Computed values

[revPBE+D3] BIBO (BiB3O6): ε_s = 9.6; vs lab value: static permittivity 13.8 (α, single crystal, 298 K, eps33 component, constant stress, impedance method)
[r²SCAN] NaCl-type RbBr: ε_s = 4.8; vs lab value: static permittivity 5 (at 2 MHz)
[GGA-PBE] rhombohedral Bi1 Sb1 Se2 Te1 (space group #160): ε_s = 65.3; vs lab value: Bi1 Sb1 Se2 Te1 (alloy, R-3m): static permittivity 200 (in the basal plane, Drude-Lorentz fit of far-infrared reflectivity)
[HSE] orthorhombic I1 In1 (space group #63): ε_s = 40.8; vs lab value: static permittivity 26 (orthorhombic, 298 K)
[revPBE] monoclinic GaTe (remark: it relaxed far from the starting structure): ε_s = 7.6; vs lab value: static permittivity 9.66 (monoclinic, in the basal plane)
[GGA-PBE] orthorhombic CsPbBr3: ε_s = 28.0; vs lab value: static permittivity 20.5 (MHz dielectric measurement)
[HSE] tetragonal Ba2 Nb1 O6 Tb1 (space group #87): ε_s = 46.2; vs lab value: Ba(Tb0.5Nb0.5)O3 (alloy, complex perovskite): static permittivity 39 (at microwave frequency)
[r2SCANh] SrGeO3 (space group Pm-3m): ε_s = 19.2; vs lab value: static permittivity 100 (perovskite, approximate, powder compact, capacitance at 100 kHz, decompressed high-pressure phase, far-IR reflectivity and capacitance)